Simulation summary

orthorhombic VFe2Si (Ama2); r2SCAN; volume 12 Å³/atom; vs experiment: VFe2Si (Fm-3m): volume = 11.15 Å³/atom (diffraction)
(210) half-Heusler PtSmSb surface; r2SCAN; surface energy 1.2 J/m2
rhombohedral perovskite NiLaO3; r2SCAN; formation energy -2.5 eV/atom
Ni4TlPb4Bi8 (Pm); r2SCAN; formation energy 0.0 eV/atom
(10-17) rhombohedral MgCaTe2 surface (R-3m); r2SCAN+rVV10; surface energy 0.5 J/m2
hexagonal Pb3Zr6C4 (P-6m2); r2SCAN; mean surface energy of the equilibrium shape 0.65 J/m²; share of the equilibrium shape on its main form of face 72 %; flatness of the equilibrium shape 4.66; elongation of the equilibrium shape 1; sphericity of the equilibrium shape 0.61; formation energy of a 5 nm particle -0.651 eV per atom
Ca16Ti15TeO48 (P-1), no spin; r2SCANh; formation energy -3.4 eV/atom
(001) orthorhombic Ir6Cs3Ge5Si surface (Imm2), slab: large; the study of adsorption in BEEF-vdW (on RPBE's structures); spread of the adsorption energy of H over BEEF-vdW's ensemble 0.09 eV; spread of the adsorption energy of CO over BEEF-vdW's ensemble 0.25 eV; spread of the adsorption energy of H less that of CO over BEEF-vdW's ensemble 0.22 eV
NdTaO4 (P21/c); r2SCAN; electronic permittivity 4.66; lowest optical vibration at Γ 47 cm⁻¹; highest vibration at Γ, with the longitudinal shift 862 cm⁻¹; mean frequency of the polar vibrations 125 cm⁻¹; vs experiment: NdTaO4 (M-type fergusonite, I2/a, C2/c): electronic permittivity = 4.57 (ceramic, 300 K, infrared reflectivity fit)
(11-26) rhombohedral Ir2Ba3O9 surface (R-3c); r2SCAN; surface energy 0.7 J/m2
(111) tetragonal Co2FeMn surface (P4/mmm); r2SCAN; work function 4.7 eV
rhombohedral Au4Zr9C6 (R-3m); r2SCAN; shear modulus 94 GPa; Young's modulus 238 GPa
monoclinic SnZn6Mg47N36 (Cm); r2SCAN; volume 13 Å³/atom
monoclinic CuTl2AsO4 (P21); HSE06; calculated band gap 2.9 eV
trigonal YSiBO5 (P3121); r2SCAN; calculated band gap 5.6 eV
(110) orthorhombic ThCe2O6 surface (Immm); r2SCAN; surface energy 0.9 J/m2